Computed values

fluorite-type lutetium dihydride(111) surface in Fm$\bar{3}$m, 8.7 Å slab | DFT-PBE | surface formation energy 0.85 J m⁻²
rhombohedral CuAgLi$_{4}$Sb$_{2}$(11$\bar{2}$0) surface in R3m, 6.9 Å slab | r2SCAN+D4 | electron affinity χ 3.26 eV
Na2S in Pnma, neutral Na vacancy (4-fold site), 24-atom cell, S-rich | MACE-MPA-0 (machine-learned potential) | E$_{f}$ 0.39 eV
A15 PbNb$_{3}$ | DFT-PBE (remark: doubtful) | DOS within ~0.4 eV of E$_{F}$ 1.069 states/eV per atom
monoclinic ordered MgGe$_{0.5}$Si$_{0.5}$N$_{2}$ in P2$_{1}$ | DFT-PBE | harmonic average of the effective mass of holes over crystal directions 1.637 m₀
trigonal Si$_{2}$CGe in P3m1, neutral Si on the C site (Si$_{C}$) (site 1 of 3), 36 atoms/cell | DFT-PBE | DOS within ~0.4 eV of E$_{F}$ 0.174 states/eV per atom
orthorhombic ordered Sc$_{0.5}$In$_{0.25}$Al$_{0.25}$N in Pmm2 | B3LYP | calculated width of the largest electronic gap close to E$_{F}$ 2.804 eV | calculated energy separation between the highest filled and lowest empty states 2.804 eV
rhombohedral ordered LaAl$_{0.5}$Ga$_{0.5}$O$_{3}$ in R$\bar{3}$ | DFT-PBEsol | formation energy -3.13 eV atom⁻¹
WMoSi4 in C2/m, (100) surface, 12.1 Å film | DFT-PBEsol | vacuum work function 4.61 eV
orthorhombic VGeO$_{4}$ in Cmmm | MACE-MPA-0 (machine-learned potential) | lowest zone-center optical phonon frequency (negative if imaginary) 151.5 cm^-1
trigonal ordered MoSe$_{1.5}$Te$_{0.5}$ in P3m1, Se-site Bi (Bi$_{Se}$) (site 2 of 3), sublattice concentration 1/12 | PBE+D3(BJ) | calculated width of the largest electronic gap close to E$_{F}$ 0.384 eV | calculated energy separation between the highest filled and lowest empty states 0.000 eV [experiment: MoSe1.5Te0.5 (alloy, P63/mmc): optical gap = 1.42 eV (1 layer, photoluminescence peak)]
monoclinic ordered GeS$_{0.5}$Te$_{0.375}$Se$_{0.125}$ in Cm | DFT (LDA) (remark: doubtful: it includes the strain energy of another functional's geometry) | alloy formation enthalpy from the Pmn21 parent compounds Ge$_{2}$SSe and Ge$_{2}$STe 6.722 meV atom⁻¹
In3Ga3Sb5As in Cm | DFT-PBEsol | arithmetic mean of the Voigt and Reuss shear moduli 25.07 GPa | polycrystalline Young's modulus (Hill) 64.14 GPa | highest Gamma-point phonon wavenumber of the calculated cell 225.5 cm^-1 | alloy formation enthalpy from the R3m parent compounds InGaSb$_{2}$ and InGaAs$_{2}$ -4.090 meV atom⁻¹ | Poisson's ratio (Hill) 0.279 | estimated Vickers hardness (empirical correlation) 3.785 GPa
tetragonal barium iron tantalate in P4/mmm | SevenNet-0 (machine-learned potential) | elastic constant C$_{44}$ 86.33 GPa
rhombohedral TaSiC$_{2}$ in R3m, C-site P (P$_{C}$) (next to 3 Si and 1 Ta), sublattice concentration 1/14 | MS2 | DOS within ~0.4 eV of E$_{F}$ 0.311 states/eV per atom
rock-salt tin monoselenide(001) surface, 12.1 Å slab | DFT-PBEsol | calculated smallest valence-to-conduction band gap at the same k-point 0.428 eV [experiment: bulk SnSe (orthorhombic layered Pmcn, Pnma): smallest direct gap = 1.05 eV (300 K, polarised white-light reflection/transmission)]
monoclinic ordered Al$_{1.5}$Ga$_{0.5}$O$_{3}$ in Cm | HSE06@PBE | calculated bandgap 5.64 eV [experiment: Al1.5Ga0.5O3 (alloy, R-3c): band gap = 7.88 eV (film, XPS energy-loss onset)]
tetragonal CoMnTi$_{2}$(110) surface in P4/mmm, 6.2 Å slab | DFT-PBEsol (remark: doubtful) | vacuum work function 4.52 eV
LaCuOSe in P4/nmm, (100) surface, 8.1 Å film | DFT-PBE | ionisation energy 3.62 eV
Co$_{2}$MoB$_{4}$, (001) thin film, ca. 12 Å thick, outermost cobalt exchanged for ruthenium | DFT-PBEsol | mean NN distance 1.955 Å | distance between the outermost atomic planes 10.94 Å | substituent–host NN distance in the slab 2.113 Å
Cs2CdCl2F2 in I4/mmm | PBE0@PBE | calculated bandgap 5.49 eV
orthorhombic TiNiMnO$_{4}$ in Imma | SevenNet-0 (machine-learned potential) (remark: not the ground state) | arithmetic mean of the Voigt and Reuss shear moduli 50.20 GPa | polycrystalline Young's modulus (Hill) 135.7 GPa | highest Gamma-point phonon wavenumber of the calculated cell 710.9 cm^-1 | alloy formation enthalpy from the Fd$\bar{3}$m parent compounds Ni$_{2}$TiO$_{4}$ and Mn$_{2}$TiO$_{4}$ 7.367 meV atom⁻¹ | Poisson's ratio (Hill) 0.351 | speed of sound (longitudinal, polycrystalline) 6.798 km s⁻¹
ScAl2N3 in Cc | DFT-PBE | average bond length from Al to its 4 closest atoms 1.916 Å
Pd3P in Pnma, (010) surface, 3.7 Å film | DFT-PBEsol | vacuum work function 4.67 eV